Calculated properties

Crystal; Space group; System; experimental value; Theory; Result
scandium tungsten nitride (Sc2WN4); Fddd, #70; -; -; GW (G0W0 from HSE06); computed smallest direct gap 1.871 eV
1T-PdSe2; P-3m1, #164; under 10 GPa; PdSe2 (layered pentagonal, Pbca) at ambient pressure: band gap = 0.49 eV (300 K, photoconductor spectral response); HSE12s; computed VBM–CBM gap 0.00 eV